DFT results

At the LDA level, Fe2LaC2 in No. 139 (remark: without LO-TO splitting) shows a highest-frequency Γ mode without LO–TO splitting of 630 cm-1. At the CHGNet 0.3.0 (machine-learned potential) level, orthorhombic chromium monoboride ([001], [010] shear strain component = +1.5%) (remark: without LO-TO splitting) shows a highest-frequency Γ mode without LO–TO splitting of 519 cm-1. At the PBEsol level, Ba2NF in No. 166 (under 4 GPa pressure) (remark: without LO-TO splitting) shows a highest-frequency Γ mode without LO–TO splitting of 407 cm-1. At the r²SCAN+rVV10 level, TiPtS2Se2 in C2/m (on the lattice of SnPtS2Se2) (remark: without LO-TO splitting) shows a highest-frequency Γ mode without LO–TO splitting of 308 cm-1. At the PBEsol level, Al3PO7 in No. 160 (remark: without LO-TO splitting) shows a highest-frequency Γ mode without LO–TO splitting of 1165 cm-1. At the GAM level, LiICl2 in No. 194 (remark: without LO-TO splitting) shows a highest-frequency Γ mode without LO–TO splitting of 278 cm-1. According to r²SCAN+D3(BJ), Mg2SiO4 in Cmc21 (at 5 GPa) (remark: without LO-TO splitting) has a highest-frequency Γ mode without LO–TO splitting of 930 cm-1. Measurements on Mg2SiO4 (spinel, Fd-3m) at ambient pressure find a highest zone-centre phonon of 837 cm⁻¹ (powder, micro-Raman). At the r2SCAN level, HfSiGe2O8 in No. 10 (remark: without LO-TO splitting) shows a highest-frequency Γ mode without LO–TO splitting of 873 cm-1. At the PBEsol level, diiron silicide (Fe2Si) in No. 164 ([0001], [11-20] shear strain component = +0.75%) (remark: without LO-TO splitting) shows a highest-frequency Γ mode without LO–TO splitting of 375 cm-1. According to PBEsol, magnesium selenide (MgSe) in No. 216 (same cell size and shape as MgPo) (remark: without LO-TO splitting) has a highest-frequency Γ mode without LO–TO splitting of 149 cm-1. According to r²SCAN+D3(BJ), Pt3TeSe5 in No. 146 (remark: without LO-TO splitting) has a highest-frequency Γ mode without LO–TO splitting of 218 cm-1. According to PET-OMAD-S (machine-learned potential), HgZnSe2 in I-42d (remark: without LO-TO splitting) has a highest-frequency Γ mode without LO–TO splitting of 218 cm-1. According to PBEsol, MgBe3S2Te2 in Amm2 (remark: without LO-TO splitting) has a highest-frequency Γ mode without LO–TO splitting of 540 cm-1. At the HSE06 level, Cu3Ca2Si in No. 166 (remark: without LO-TO splitting) shows a highest-frequency Γ mode without LO–TO splitting of 249 cm-1. At the PET-OMAD-S+D3(BJ) (machine-learned potential) level, tetragonal CHN (remark: without LO-TO splitting) shows a highest-frequency Γ mode without LO–TO splitting of 3014 cm-1. At the MACE-MPA-0 (machine-learned potential) level, KSnAs in R3m (remark: without LO-TO splitting) shows a highest-frequency Γ mode without LO–TO splitting of 181 cm-1.